Calculated properties

Cu₂ScAlS₂Se₂ (space group #5) / r²SCAN / atomic volume: 21 Å^3/atom
LiSnBr3 (space group Cmc21) / LDA / atomic volume: 29 Å^3/atom
TaNbNi(010) (space group #70), 4.2-Å-thick slab / r²SCAN / surface energy γ: 2.7 J/m²
BiNbO₄ (bismuth orthoniobate) (space group #88) / GGA-PBEsol (remark: without LO-TO splitting) / highest optical phonon frequency at Γ: 769 cm⁻¹ [measured: BiNbO4 (Pnna): highest zone-centre phonon 894 cm⁻¹ (powder, Raman scattering at room temperature)]
Co₆BSn₂ (space group #225) / r²SCAN / near-Fermi-level density of states (DOS, window half-width ≈ 0.4 eV): 0.891 states/eV per atom / DOS spin polarization near E_F: -45.52 % / G_H: 80.35 GPa / isotropic Young's modulus in the Voigt–Reuss–Hill (VRH) scheme: 212.8 GPa / C11: 274.7 GPa / C12: 165.8 GPa
Sc₂PdZn₅ (space group #11), point defect Y_Sc (10-fold site), 1/8 substitution / r²SCAN / ΔE_sub: 0.1 eV
NaTl2BiI6 (space group R3), Te substituting for I (site 1 of 2), 1 in 18 / r²SCAN / total spin magnetic moment of the cell: 1 Bohr magnetons / largest atomic spin magnetic moment: 0.435 Bohr magnetons
Na₂In₂GeSe₆ (space group #9), point defect Va_Se⁰ (site 2 of 6), supercell size: 44 atoms, reference: pure elements / r²SCAN / defect formation enthalpy ΔH_f: 1.3 eV
SrInP (space group #156), point defect Zn_In, 1/9 substitution / r²SCAN (remark: doubtful) / ΔE_sub: 0.6 eV
SrYAuSe₃(010) (space group #11), 6.1-Å-thick slab / GGA-PBEsol / electron affinity: 3.5 eV
YScIr(001) (space group #62), 8.6-Å-thick slab / vdW-DF3-opt2 / workfunction: 3.3 eV
Ga₃Bi (space group #194) / rMS-RPBEl / near-Fermi-level density of states (DOS, window half-width ≈ 0.4 eV): 0.351 states/eV per atom
ordered InTe₀.₅S₀.₅, ultrathin sheet / GGA-PBEsol (remark: doubtful) / electron affinity: 4.8 eV
Pd2NiAu (space group P4/mmm), (110) surface, 3.9 Å film / GGA-PBEsol / surface energy γ: 1.8 J/m²
GaVCGe, ultrathin sheet / LDA (remark: doubtful) / workfunction: 4.4 eV
Pb3CdSSe3 (space group Imm2), sheet, 1 layer / r2SCAN+rVV10 / cleavage energy: 0.5 J/m²
In3Ga4AlN8 (space group P3m1) / HSE / theoretical largest energy gap near the Fermi level: 1.284 eV / theoretical E_LUMO − E_HOMO: 1.284 eV
CaCoNiSi₂(100) (space group #119), 5.8-Å-thick slab / r²SCAN / theoretical energy gap: 0.0 eV
Ti₃GaC (space group #166), point defect Al_Ga, 1/7 substitution / HSE / near-Fermi-level density of states (DOS, window half-width ≈ 0.4 eV): 0.449 states/eV per atom
ordered Hf₁.₅Zr₂.₅InBi (space group #44) / r²SCAN / near-Fermi-level density of states (DOS, window half-width ≈ 0.4 eV): 0.694 states/eV per atom / alloy formation enthalpy from the Cmmm parent compounds Hf₄InBi and Zr₄InBi: 2.300 meV per atom
Sr₂Pt₃Al₄Ge (space group #115) / r2SCAN+SOC / near-Fermi-level density of states (DOS, window half-width ≈ 0.4 eV): 0.452 states/eV per atom
Cs₂TcBr₄I₂ (space group #139), point defect Va_I⁰, supercell size: 36 atoms, reference: pure elements / r2SCAN+SOC (remark: doubtful: it includes the strain energy of another functional's geometry) / defect formation enthalpy ΔH_f: 0.9 eV
Zn₅In₂Se₈ (space group #119) / GGA-PBEsol / formation energy from the elements: -0.6 eV/atom
wurtzite-derived beta-copper(I) gallium oxide, point defect Cd_Cu, 1/8 substitution / HSE / theoretical largest energy gap near the Fermi level: 0.413 eV / theoretical E_LUMO − E_HOMO: 0.000 eV [measured: undoped CuGaO2 (Pna21): band gap 1.47 eV (powder, diffuse reflectance absorption edge)]